{"compound": "Rb2KAsCl5F", "space_group": "I4mm", "method": "PBEsol+D3(BJ)", "volume per atom [Å^3/atom]": 27}
{"compound": "tetragonal PtNiGa2(110) slab", "space_group": "P4/mmm", "system": "6.4 Å thick film", "method": "LDA", "remark": "doubtful", "D(E) averaged from about 0.2 eV below to about 0.2 eV above EF [states/eV per atom]": 0.561}
{"compound": "orthorhombic SrBiO2I", "space_group": "Cmcm", "method": "GGA-PBEsol", "volume per atom [Å^3/atom]": 22, "lab value": "volume 22.80 Å³/atom (diffraction)"}
{"compound": "trigonal Pb3Zr2TiO9", "space_group": "P3m1", "method": "GGA-PBE", "volume per atom [Å^3/atom]": 14}
{"compound": "rutile TiO2", "space_group": "P42/mnm", "method": "PET-OMAD-S (machine-learned potential)", "volume per atom [Å^3/atom]": 10, "lab value": "volume 10.41 Å³/atom (diffraction)"}
{"compound": "triclinic InGa2AlSb4", "space_group": "P1", "method": "GGA-PBEsol", "theoretical gap between the highest occupied and lowest unoccupied levels [eV]": 0.000}
{"compound": "rhombohedral GaS", "space_group": "R-3m", "system": "atomically thin sheet, 1 monolayer", "method": "vdW-DF-C09", "E_vac − E_VBM [eV]": 6.2, "lab value": "GaS (P63/mmc): ionisation energy 6.5 eV"}
{"compound": "Fe3CoB2", "space_group": "Fmm2", "method": "GGA-PBE", "D(E) averaged from about 0.4 eV below to about 0.4 eV above EF [states/eV per atom]": 0.793, "spin polarisation in the vicinity of the Fermi level [%]": -19.75, "maximum local spin moment [μ_B]": 1.932}
{"compound": "orthorhombic NbMo", "space_group": "Cmmm", "method": "GGA-PBE", "length of lattice vector a [Å]": 3.229, "unit cell dimension b [Å]": 4.603, "lattice parameter c [Å]": 4.527, "mass per unit volume [g/cc]": 9.321, "average nearest-neighbor distance [Å]": 2.780, "min. internuclear distance [Å]": 2.780}
{"compound": "epsilon-GaSe", "system": "atomically thin sheet, 4 monolayers", "method": "PBE+D3(BJ)", "E_vac − E_VBM [eV]": 5.2, "lab value": "GaSe (P-6m2): ionisation energy 5.4 eV (ultraviolet photoemission in ultrahigh vacuum)"}
{"compound": "tetragonal InAl2PAs2(100) slab", "space_group": "I-4m2", "system": "6.1 Å thick film", "method": "LDA", "electron affinity (EA) [eV]": 5.2}
{"compound": "trigonal Pb3S2Se", "space_group": "P-3m1", "method": "GGA-PBE", "ΔEf [eV atom⁻¹]": -0.6}
{"compound": "ZrSSe", "space_group": "P-3m1", "system": "sheet, 2 layers", "method": "PBE0@PBE", "theoretical minimum direct band gap [eV]": 3.000}
{"compound": "alpha-Ta2C", "system": "vanadium-for-Ta substitution, sublattice concentration 1/18", "method": "GGA-PBEsol", "D(E) averaged from about 0.4 eV below to about 0.4 eV above EF [states/eV per atom]": 0.305}
{"compound": "tetragonal LaCu2Si2", "space_group": "I4/mmm", "system": "Ge-for-Si substitution (Ge(Si)), sublattice concentration 1/10", "method": "PET-OMat-S (machine-learned potential)", "energy of substitution [eV]": 0.1}
{"compound": "orthorhombic TiSi(100) slab", "space_group": "Cmmm", "system": "10.8 Å thick film", "method": "LDA", "remark": "doubtful: it includes the strain energy of another functional's geometry", "surface energy [J m-2]": 1.9}